crystal  symmetry  system  method  remark  result  expt.
AgNCO  P21/m  +2% biaxial strain in the (001) plane  PET-MAD-S 1.6+D3(BJ) (machine-learned potential)  without LO-TO splitting  ω$_{max}$(Γ) 2210 cm^-1  unstrained AgNCO (P21/m): highest zone-centre phonon 2152 cm⁻¹ (powder, FT-IR absorption)
rhombohedral ordered Cd$_{0.5}$Zn$_{0.5}$Al$_2$O$_4$  No. 160  -  Hartree-Fock  -  elastic tensor component C$_{44}$ 69.51 GPa; highest zone-center phonon frequency of the computed cell 914.5 cm^-1; VRH Poisson's ratio 0.327; isotropic aggregate V$_P$ 8.106 km s⁻¹; transverse wave speed c$_T$ in a polycrystalline solid 4.113 km s⁻¹; Debye temperature from elastic constants 636.8 K  -
monoclinic ordered Mg$_{0.25}$Cd$_{0.25}$Hg$_{0.5}$S  No. 8  -  LDA  -  volume 24.1 Å3/atom  -
cubic RuPdSi  No. 216  -  PBEsol  -  K$_0$ 214 GPa  -
tetragonal ordered Ta$_{0.5}$Nb$_{1.5}$Se  No. 99  -  vdW-DF3-opt2  -  volume 18.8 Å3/atom  -
tetragonal Si$_3$Ni$_2$  No. 139  -  PBEsol  -  Debye temperature from elastic constants 476.4 K  -
orthorhombic ordered Mo$_{0.5}$W$_{1.5}$N  No. 25  -  r2SCAN  -  E$_{form}$ -0.23 eV per atom  -
cubic ScCu$_4$Ga  No. 216  -  vdW-DF-C09  -  volume 13.5 Å3/atom  -
monoclinic Pb$_2$ZnSnSe$_4$  No. 10  -  PBEsol  -  density of electronic states g(E) within roughly 0.2 eV on either side of the Fermi level 0.099 states/eV per atom; isotropic shear modulus μ (Hill approximation) 23.34 GPa; isotropic Young's modulus in the Voigt–Reuss–Hill (VRH) scheme 61.73 GPa; VRH Poisson's ratio 0.322; isotropic aggregate V$_P$ 3.438 km s⁻¹; transverse wave speed c$_T$ in a polycrystalline solid 1.761 km s⁻¹  -
ilmenite-type sodium manganese trichloride  -  biaxial ε$_∥$ = +1.5%, (11$\bar{2}$0) plane  HSE06  -  lowest optical phonon frequency at Γ (imaginary shown as negative) 83.90 cm^-1  -
monoclinic Ca$_2$N$_2$H  No. 15  in the unit cell of Ba$_2$N$_2$H  AM05  -  density of electronic states g(E) within roughly 0.2 eV on either side of the Fermi level 0.662 states/eV per atom  -
cubic ordered Ba$_{0.5}$Sr$_{0.5}$NbO$_3$  No. 225  under an applied pressure of 7.5 GPa  TM  -  density of electronic states g(E) within roughly 0.2 eV on either side of the Fermi level 0.236 states/eV per atom  -
Mg6NiPtPd4  I4/mmm  -  r2SCAN  -  volume 15.3 Å3/atom  -
monoclinic Ag$_6$Si  No. 12  -  MACE-MPA-0 (machine-learned potential)  -  K$_0$ 86 GPa  -
tetragonal TbCuP$_2$  No. 119  -  PET-OMat-S (machine-learned potential)  -  K$_0$ 99 GPa  -
rocksalt lead monotelluride  No. 225  -  LDA  -  volume 32.3 Å3/atom  volume 33.73 Å³/atom (diffraction)